Computed values

cubic Li6AsPO8 (space group P23, #195) / DFT-LDA (remark: doubtful: it includes the strain energy of another functional's geometry) / enthalpy of formation -2.31 eV/atom
trigonal ordered Ga0.625Al0.375Te (space group P3m1, #156) / DFT-LDA (remark: doubtful: the gap is so narrow that the bands may be inverted) / electron effective mass m* 0.28 mₑ
tetragonal Co3Pt2Ni3 (space group P-4m2, #115), biaxially strained by +1.6% in the (001) plane, cell otherwise fixed / DFT-LDA / net spin moment 0.94 μ_B/atom
rhombohedral ordered AlP0.5As0.25Sb0.25 (space group R3m, #160) / GFN1-xTB (tight binding) / arithmetic mean of the Voigt and Reuss shear moduli 12.73 GPa / E_VRH 35.99 GPa / elastic modulus C11 104.1 GPa / elastic modulus C12 64.55 GPa / elastic modulus C13 40.05 GPa / elastic modulus C33 128.2 GPa
orthorhombic magnesium silicon nitride (space group Ima2, #46), at the lattice parameters of MgGeN2 / DFT (PBE) / mean NN distance 1.864 Å / average Si-site bond length (4 nearest neighbors) 1.802 Å
cubic barium titanium sulfide (space group Pm-3m, #221) / DFT (PBE) / enthalpy of formation -1.63 eV/atom
27R-silicon carbide, -1% axial strain in the [1-100] direction / DFT (PBEsol) / unit-cell parameter a 3.059 Å / c 68.09 Å / volumetric mass density 3.239 g/cc / mean NN distance 1.876 Å / shortest bond length from C to its first coordination sphere 1.875 Å / distance from C to its farthest first-shell neighbor 1.894 Å; vs experiment: unstrained SiC (27R, R3m): a = 3.08, c = 68 Å, density 3.21 g/cm³
cubic ordered Mg0.5Hg0.5In2S4 (space group F-43m, #216) / hybrid DFT (HSE06) / computed bandgap 1.91 eV
rhombohedral MgIrP2 (space group R3m, #160) / DFT (PBE) / density of electronic states g(E) within roughly 0.2 eV on either side of the Fermi level 0.495 states/eV per atom / average band velocity magnitude at E_F 5.030 10⁵ m/s
tetragonal potassium perruthenate (space group I4_1/a, #88), (110) plane strained biaxially by +1.5% / DFT (PBEsol) / net spin moment 0.17 μ_B/atom
hexagonal AlBNSb (space group P-6m2, #187), at the lattice parameters of AlBNAs / PBE+D3(BJ) / mean NN distance 1.881 Å / average Sb-site bond length (3 nearest neighbors) 1.881 Å
rhombohedral NaLa2FeO6 (space group R-3, #148), (11-20) plane strained biaxially by +1% / LAK / directionally averaged hole effective mass (harmonic mean) 3.525 mₑ / maximum local spin moment 2.700 Bohr magnetons
cubic CsRbMnH6 (space group F-43m, #216), at the lattice parameters of CsKMnH6 / PET-OMat-S+D3(BJ) (machine-learned potential) (remark: without LO-TO splitting) / highest phonon wavenumber at q = 0 (without LO–TO splitting) 1691 cm⁻¹
monoclinic titanium orthosilicate (space group C2, #5) / DFT (PBEsol) / unit-cell parameter a 5.598 Å / unit-cell edge length b 9.696 Å / c 9.092 Å / volumetric mass density 1.883 g/cc / mean NN distance 1.666 Å / β angle of the conventional unit cell 90.00 °
tetragonal PbTi2ZrS6 (space group P4/mmm, #123) / SevenNet-0 (machine-learned potential) (remark: doubtful: it relaxed to a cell whose proportions differ from the given one's by over 8%) / atomic volume 19.9 Å³/atom
trigonal germanium nitride (space group P31c, #159), (10-10) plane strained biaxially by -2% / DFT (r2SCAN) / electron effective mass m* 0.27 mₑ
cubic RuCoCu2 (space group Fm-3m, #225) / DFT (PBE) / volumetric mass density 9.568 g/cc / mean NN distance 2.529 Å / unit-cell parameter a 5.841 Å / average Cu-site bond length (8 nearest neighbors) 2.529 Å
Ge2SSe (space group Pm) / HSE06@PBE / computed bandgap 1.57 eV; vs experiment: Ge2SSe (alloy, Pnma): band gap 1.38 eV (polarised absorption and photoreflectance)
MnP-type chromium phosphide, (001) plane strained biaxially by +1.5% / DFT (PBEsol) / computed bandgap 0.00 eV
trigonal tin dioxide (space group P3_221, #154) / DFT (r2SCAN) (remark: doubtful: it includes the strain energy of another functional's geometry) / enthalpy of formation -1.49 eV/atom; vs experiment: SnO2 (rutile, P42/mnm): formation enthalpy -138.8 kcal/mol
monoclinic PtPdGe2 (space group P2_1/m, #11) / PET-OMat-S (machine-learned potential) / arithmetic mean of the Voigt and Reuss shear moduli 46.79 GPa / E_VRH 125.5 GPa
cubic Ni2InSb (space group Fm-3m, #225) / DFT (PBE) / density of electronic states g(E) within roughly 0.2 eV on either side of the Fermi level 0.523 states/eV per atom / average band velocity magnitude at E_F 4.691 10⁵ m/s
ScAlNb2O8 (space group Cm), on the lattice of LuAlNb2O8 / hybrid DFT (HSE06) / computed bandgap 4.89 eV
La2YAl3O9 (space group Cmmm) / LAK / computed bandgap 3.88 eV